VW3(PO4)6 (P1, no. 1)
functional: r2SCAN+U
bulk modulus K: 60 GPa

RbKPdAs (Ama2)
functional: r2SCAN+rVV10
local magnetic moment on Pd: 0.16 Bohr magnetons
local magnetic moment on As: 0.12 Bohr magnetons

ordered K1.5Na0.5NpS3 (C2/m, no. 12)
functional: HSE
calculated direct band gap: 2.60 eV

Mn2Pd3Pt3 (Pmmm, no. 47)
functional: r²SCAN
d ln M/d ln V: 0.34
incompressibility K: 190 GPa

Ni4ZnAl (C2/m, no. 12)
functional: r²SCAN
elastic tensor component C46: -29.2 GPa

Na2PdS8O26 (P2_1/c, no. 14)
functional: r²SCAN
average Bader volume of Na: 9.1 Å³
average Bader volume of Pd: 20.2 Å³
average Bader volume of S: 4.0 Å³
average Bader volume of O: 16.7 Å³

YbFe2Al10 (Cmcm)
functional: r²SCAN
enthalpy of formation: -0.28 eV/atom

Mg3Rh4As (I4/mmm, no. 139)
functional: r²SCAN
CIE L*: 79
a*: 0.00
CIELAB b* (+ yellow, − blue): 2
chroma in the CIE L*a*b* colour space: 2

Hf2Cu2Sn (P4/mbm)
functional: r²SCAN
CIE L*: 76
a*: 3
CIELAB b* (+ yellow, − blue): 1
chroma in the CIE L*a*b* colour space: 3

ordered V3Ga0.5Al0.5 (Pm-3, no. 200)
functional: r²SCAN
absolute value of eQV_zz/h at the gallium nucleus: 3.15 MHz
frequency of the uppermost Ga NQR line: 1.58 MHz
Vzz at the Al nucleus: 0.46 ×10²¹ V/m²
EFG asymmetry (Al): 0.00
absolute value of eQV_zz/h at the aluminum nucleus: 1.62 MHz
frequency of the uppermost Al NQR line: 0.487 MHz

Zr2Pd2Au (Cmcm, no. 63)
functional: r²SCAN
remark: metallic, and in good metals electrons carry most of the heat
Pugh's ratio B/G: 3.02
longitudinal sound velocity vL: 4.49 km s⁻¹
shear sound velocity: 2.15 km s⁻¹
average sound velocity: 2.42 km s⁻¹
Debye temperature: 273 K
minimum lattice thermal conductivity κ_min: 0.70 W/m·K

Sr2HgBr6 (P2_1/c, no. 14)
functional: r2SCAN+rVV10
minimum mercury–bromine bond distance d_min: 2.68 Å
minimum strontium–bromine bond distance d_min: 3.08 Å

Mg6RhIr2 (P-3m1, no. 164)
functional: r²SCAN
imaginary dielectric function ε2 (interband only) at 0.5 eV: 28
imaginary dielectric function ε2 (interband only) at 0.75 eV: 38
imaginary dielectric function ε2 (interband only) at 1 eV: 30
imaginary dielectric function ε2 (interband only) at 1.25 eV: 28
imaginary dielectric function ε2 (interband only) at 1.5 eV: 23
imaginary dielectric function ε2 (interband only) at 2 eV: 17

CsFeH3CP2O10 (P2_1/c, no. 14)
functional: r2SCAN+U+rVV10
atomic volume: 12.7 A^3/atom
experiment: volume 12.91 Å³/atom (295 K, diffraction)

Pt3Si2 (Cmcm)
functional: r²SCAN
Bader partial charge averaged over Pt sites: -0.79 e
Bader partial charge averaged over Si sites: 1.18 e

Y4Pd3Pt (Pmm2, no. 25)
functional: r²SCAN
CIE L*: 75
a*: 1
CIELAB b* (+ yellow, − blue): 4
chroma in the CIE L*a*b* colour space: 4

VIrZn2 (F-43m, no. 216)
functional: r²SCAN
dE_g/dP: -2.1 meV/GPa
calculated change in band gap per unit volumetric strain: 0.43 eV
calculated volume deformation potential of the minimum direct band gap: -1.06 eV
incompressibility K: 200 GPa

RhPt5B3 (C2/m)
functional: r²SCAN
reflectance at 450 nm: 40 %
reflectance at 550 nm: 47 %
reflectance at 633 nm: 51 %
reflectance at 650 nm: 52 %

Y3Al2Ge2 (Immm)
functional: r²SCAN
elastic tensor component C44: 53.0 GPa
elastic tensor component C55: 57.7 GPa
elastic tensor component C66: 77.2 GPa

ordered Sn0.5Ge0.5Te0.5Se0.5 (R3m, no. 160)
functional: r2SCAN+rVV10
bulk modulus K: 23 GPa

PdRhSe4 (P2/m)
functional: r2SCAN+rVV10
reflectance at 450 nm: 54 %
reflectance at 550 nm: 58 %
reflectance at 633 nm: 58 %
reflectance at 650 nm: 57 %

Y2Sc5 (C2/m, no. 12)
functional: r²SCAN
DOS at EF: 1.04 per eV per atom

CrAs4 (C2/c, no. 15)
functional: r²SCAN
remark: metallic, and in good metals electrons carry most of the heat
Pugh's ratio B/G: 1.17
longitudinal sound velocity vL: 4.59 km s⁻¹
shear sound velocity: 2.90 km s⁻¹
average sound velocity: 3.19 km s⁻¹
Debye temperature: 349 K
minimum lattice thermal conductivity κ_min: 0.78 W/m·K

V6FePt (Pm-3, no. 200)
functional: r²SCAN
V 3d projected DOS at the Fermi level (states/eV per V atom): 0.68
Fe 3d projected DOS at the Fermi level (states/eV per Fe atom): 0.47
Pt 5d projected DOS at the Fermi level (states/eV per Pt atom): 0.16